DFT results

Task: estimate the r²SCAN result for PbMnPaO6 [C2].
Answer: cell volume per atom 13.2 A^3/atom

Task: estimate the r²SCAN result for Ga12Mg [Im-3].
Answer: cell volume per atom 18.1 A^3/atom

Q: What does r²SCAN give for BaPd2S3 [P41212]?
A: The cell volume per atom is 23.9 A^3/atom.

Q: What does r²SCAN+rVV10 give for NaSrTaS4 [P21/m]?
A: The cell volume per atom is 25.3 A^3/atom.

Task: estimate the r²SCAN result for Co5MnGe3 [P63/mcm].
Answer: cell volume per atom 11.8 A^3/atom

Task: estimate the r²SCAN result for ZrCu2TeS2 [C2/m].
Answer: cell volume per atom 21.2 A^3/atom

Task: estimate the r²SCAN result for Sn2Ag5Ca [Immm].
Answer: cell volume per atom 22.2 A^3/atom

Task: estimate the r²SCAN result for AlNaSi [P4/nmm].
Answer: cell volume per atom 20.6 A^3/atom
In experiments on it, the volume is 21.03 Å³/atom (diffraction).

Task: estimate the r²SCAN result for In3NaF6 [Fm-3m].
Answer: cell volume per atom 16.1 A^3/atom

Task: estimate the r²SCAN+U result for NaPuWO4(SeO4) [I-4].
Answer: cell volume per atom 13.2 A^3/atom

Q: What does r²SCAN+U give for CoAsO4 [Imma]?
A: The cell volume per atom is 10.4 A^3/atom.

Q: What does r²SCAN+U give for Co3Ca5Si4O16 [P-1]?
A: The cell volume per atom is 12.6 A^3/atom.